Computed values

DFT (PBEsol) run on VZr4CN4 (I4mm) finished: volume = 11 Å^3/atom
HSE06 hybrid DFT run on SrGa2S4 (I422) (remark: doubtful: two programs disagree under PBEsol) finished: volume = 24 Å^3/atom
DFT (PBEsol) run on Ca3LaInSnGe4 (Pm) finished: volume = 24 Å^3/atom
WC run on BeCd5S3Te3 (Cm) finished: volume = 27 Å^3/atom
r2SCAN+SOC run on CdCuPt2Sc4 (C2/m) finished: volume = 18 Å^3/atom
HSE06 hybrid DFT run on BaNiPdP4 (I-4m2) finished: volume = 19 Å^3/atom
r2SCAN+D3(BJ) run on NiPtS4 (P-1) finished: volume = 17 Å^3/atom
MEAM (force field) run on NiFe5Mn (I4mm) finished: volume = 12 Å^3/atom
r2SCAN meta-GGA run on ordered ZnS0.6Se0.4 (Immm) finished: volume = 17 Å^3/atom
DFT (PBEsol) run on Ba3CoC4 (P-1) finished: volume = 20 Å^3/atom
r2SCAN+D3(BJ) run on Ta3S2 (I4/mmm) finished: volume = 17 Å^3/atom; vs observed: Ta3S2 (Aem2): volume = 18.05 Å³/atom (diffraction)
r2SCAN meta-GGA run on double perovskite WNiCa2O6 finished: volume = 11 Å^3/atom; vs observed: volume = 11.50 Å³/atom (diffraction)
MACE-MPA-0+D3(BJ) (machine-learned potential) run on Cd3O2S (Cc) finished: volume = 19 Å^3/atom
r2SCAN meta-GGA run on In3Al5Pt6Si (R3) finished: volume = 17 Å^3/atom
MACE-MPA-0 (machine-learned potential) run on Cr2FeSe4 (C2/m) finished: volume = 19 Å^3/atom
SevenNet-0 (machine-learned potential) run on CaPt3Ga2 (P6/mmm) finished: volume = 18 Å^3/atom
DFT (PBEsol) run on In2Cu2Sb (C2/m) finished: volume = 20 Å^3/atom
r2SCAN meta-GGA run on CuAuCo2N (P4/mmm) finished: volume = 11 Å^3/atom
MACE-MPA-0 (machine-learned potential) run on In2CdGeSe4 (I-42m) finished: volume = 28 Å^3/atom
MACE-MPA-0 (machine-learned potential) run on NiHf2P (P21/m) finished: volume = 16 Å^3/atom
DFT (PBEsol) run on ordered BaSe1.5S0.5 (P1) finished: volume = 31 Å^3/atom
DFT (PBEsol) run on SrGe2Sb2 (C2/m) finished: volume = 28 Å^3/atom
r2SCAN+D3(BJ) run on SrAgZnSi2 (I-4m2) finished: volume = 19 Å^3/atom
r2SCAN meta-GGA run on NiSc2As (Amm2) finished: volume = 18 Å^3/atom
r2SCAN-L run on LaSc3O6 (R3) (remark: doubtful: the cell isn't fully relaxed) finished: volume = 13 Å^3/atom
MACE-MPA-0 (machine-learned potential) run on Li4Cd2Si2SeS5Te2 (P1) finished: volume = 24 Å^3/atom
r2SCAN meta-GGA run on InP (P63/mmc) finished: volume = 21 Å^3/atom; vs observed: InP (F-43m): volume = 25.27 Å³/atom (diffraction)
r2SCAN+SOC run on HgSe (Cmc21) finished: volume = 29 Å^3/atom; vs observed: HgSe (F-43m): volume = 28.07 Å³/atom (diffraction)
DFT (PBEsol) run on ZnPt2ScLa (I-4m2) finished: volume = 20 Å^3/atom
PET-MAD-S 1.6 (machine-learned potential) run on GaAl2La3Ca6N3 (C2/m) finished: volume = 24 Å^3/atom
HSE06 hybrid DFT run on K2PbSnAs2 (P3m1) finished: volume = 33 Å^3/atom
MACE-MPA-0 (machine-learned potential) run on ordered InP0.25As0.75 (R-3m) finished: volume = 23 Å^3/atom